{"compound": "PbSi5N8", "space_group": "Pm, monoclinic", "method": "PET-MAD-S 1.6 (machine-learned potential)", "volume per atom [Å³ per atom]": 11}
{"compound": "Mn2NiZn", "space_group": "P4/mmm", "system": "+1% uniaxial strain along [100]", "method": "PET-OMat-S (machine-learned potential)", "volume per atom [Å³ per atom]": 13}
{"compound": "zinc metagermanate (ZnGeO3)", "space_group": "C2/c, monoclinic", "system": "[001] axis strained uniaxially by +1.2%", "method": "DFT (PBE)", "a-axis lattice constant [Å]": 10.27, "unit cell dimension b [Å]": 9.538, "unit-cell parameter c [Å]": 5.556, "mass per unit volume [g/cm3]": 4.883, "mean nearest-neighbour distance [Å]": 1.824, "smallest first-neighbour distance of oxygen [Å]": 1.773}
{"compound": "InAlPSb", "space_group": "P3m1", "method": "PBE+D3(BJ)", "volume per atom [Å³ per atom]": 27}
{"compound": "cubic BaZrO3", "space_group": "Pm-3m", "system": "-0.75% biaxial strain in the (001) plane", "method": "GW (G0W0@PBEsol)", "calculated minimum vertical band gap [eV]": 4.931, "experiment": "unstrained BaZrO3 (cubic perovskite, Pm-3m): smallest direct gap 5.3 eV (Gamma-Gamma)"}
{"compound": "AuMg6Sb", "space_group": "Amm2, orthorhombic", "method": "DFT (PBEsol)", "remark": "doubtful", "density of electronic states g(E) within roughly 0.2 eV on either side of the Fermi level [states/eV per atom]": 0.349}
{"compound": "fluorite magnesium fluoride", "space_group": "Fm-3m, cubic", "system": "[110] axis strained uniaxially by -2%", "method": "vdW-DF-cx", "calculated minimum vertical band gap [eV]": 6.851, "experiment": "unstrained MgF2 (P42/mnm): band gap 12.4 eV (reflectance)"}
{"compound": "AgHgPd2", "space_group": "C2/m, monoclinic", "method": "DFT (PBE)", "total DOS at the Fermi energy [states/eV per atom]": 0.497}
{"compound": "rock-salt TlBr", "space_group": "Fm-3m", "system": "on the lattice of TlCl", "method": "r2SCAN meta-GGA", "calculated minimum vertical band gap [eV]": 2.045, "experiment": "unstrained TlBr (Pm-3m): smallest direct gap 3.05 eV (optical)"}
{"compound": "LiKO8I2", "space_group": "R-3m, rhombohedral", "method": "DFT (PBE)", "calculated minimum vertical band gap [eV]": 1.560}
{"compound": "SnSTe", "system": "atomically thin sheet", "method": "DFT (PBE)", "remark": "doubtful", "work function [eV]": 5.5}
{"compound": "Sc8AlInN10", "space_group": "R-3m", "system": "at 3 GPa", "method": "DFT (PBE)", "volume per atom [Å³ per atom]": 11}